Simulation summary

According to HSE06 hybrid DFT, KAuCl4 (P21/c) has a formation energy of -1.00 eV/atom. Experiment gives it a formation enthalpy of -609 kJ/mol (isoperibol solution calorimetry).

According to WC, Zr3Co3Zn2Hg (Amm2) (remark: doubtful: it includes the strain energy of another functional's geometry) has a formation energy of -0.31 eV/atom.